Formula	Symmetry	System	Theory	Remark	Result	experimental value
Ca4Cd2AsPSb2	Cm	-	PBEsol	-	formation energy -0.87 eV/atom	-
CuSiO<sub>3</sub>	Pmma, #51	Mo<sub>Cu</sub>, substitution level 1/6	r²SCAN+rVV10	not the ground state	net spin moment of the cell 7 μB	-
Mg<sub>2</sub>Pt	I4/mcm, #140	-	r2SCAN	-	formation energy -0.74 eV/atom	formation enthalpy = -195.6 kJ/mol (powder, 298 K, solution calorimetry in tin)
TaW	Fd-3m, #227	(110) slab, 6.8 Å slab	r²SCAN+SOC	-	density of states within about 0.2 eV of the Fermi level 0.866 states/eV per atom	-
Au<sub>4</sub>In<sub>3</sub>Sb	Pmm2, #25	-	r2SCAN	-	density of states within about 0.4 eV of the Fermi level 0.333 states/eV per atom	-
RbKNa<sub>2</sub>Se<sub>2</sub>	P4mm, #99	-	optB88-vdW	doubtful	hole mass (harmonic mean over directions) 1.229 m_e	-
Ca<sub>3</sub>Pt<sub>2</sub>In<sub>3</sub>	P31m, #157	Pd<sub>Pt</sub>, substitution level 1/6	mBEEF	doubtful: it includes the strain energy of another functional's geometry	substitution energy 0.28 eV	-
AlIn2Ga3As2Sb4	C222	-	r2SCAN	doubtful: the cell and its end members may not have kept one structure	energy of mixing from In3Ga3As2Sb4 and Al3Ga3As2Sb4 in the C222 structure 7.522 meV/atom	-
NaGaBr4	Pnma	Se substituting for Br (site 1 of 3), 1 in 16	r²SCAN+D3(BJ)-ATM	-	theoretical widest gap near the Fermi level 2.244 eV; theoretical gap between filled and empty levels 0.838 eV	-
MgLa<sub>2</sub>FeSeS<sub>5</sub>	P1, #1	-	MACE-MPA-0 (machine-learned potential)	-	formation energy -1.33 eV/atom	-
Co<sub>2</sub>Pt<sub>3</sub>	I4/mmm, #139	(110) slab, 7.6 Å slab	r2SCAN	-	density of states within about 0.2 eV of the Fermi level 0.913 states/eV per atom; spin polarisation near the Fermi level -46.84 %; largest spin moment on one atom 2.231 μB	-
MgPtAs	F-43m, #216	(110) slab, 6.4 Å slab	PBEsol	-	work function 4.35 eV	-
NaAuPbSe<sub>2</sub>	P-1, #2	Au<sub>i</sub><sup>0</sup>, supercell of 30 atoms	r2SCAN	-	theoretical widest gap near the Fermi level 1.008 eV; theoretical gap between filled and empty levels 0.000 eV	-
Ge2SSe	Pmc21	sheet, 3 layers	HSE06@PBE	-	theoretical band gap 1.49 eV	bulk Ge2SSe (alloy, Pnma): band gap = 1.38 eV (polarised absorption and photoreflectance)
Ag3In5	Pmm2	neutral In vacancy (site 3 of 5), 32-atom cell	PBEsol	-	mean outward shift of the defect site's first shell of neighbours -0.214 Å; largest shift of a host atom 0.578 Å	-
KBa<sub>2</sub>TlI<sub>6</sub>	R3, #146	V<sub>Ba</sub><sup>0</sup> (site 1 of 2), supercell size: 30 atoms, reference: pure elements	PBEsol	-	formation energy 6.64 eV	-
MoSiC<sub>2</sub>	R3m, #160	(11-20) slab, 4.6 Å slab	PET-MAD-S 1.6 (machine-learned potential)	-	surface energy 2.05 J/m2	-
Ni<sub>3</sub>Si<sub>4</sub>	C2/m, #12	-	PET-OMat-S (machine-learned potential)	-	volume 13.0 Å³/atom	-
FePtCu<sub>2</sub>	I-4m2, #119	-	r²SCAN+rVV10	-	net magnetic moment 0.92 μB/atom	-
Ni6Zn2Ge	P-62m	(10-10) surface, 17.6 Å film	r²SCAN+rVV10	-	density of states within about 0.2 eV of the Fermi level 0.759 states/eV per atom	-
BaHfAs<sub>2</sub>O<sub>8</sub>	P-3, #147	Bi<sub>As</sub>, substitution level 1/6	HSE06	doubtful	theoretical widest gap near the Fermi level 3.573 eV	-
CuHg2GaTeS3	Cm	-	r2SCAN	-	formation energy -0.37 eV/atom	-
WRhPt	I4mm, #107	(110) slab, 9.7 Å slab	r²SCAN+rVV10	-	theoretical band gap 0.00 eV	-
WAlO<sub>4</sub>	Cmmm, #65	-	LDA	-	density of states within about 0.4 eV of the Fermi level 0.195 states/eV per atom	-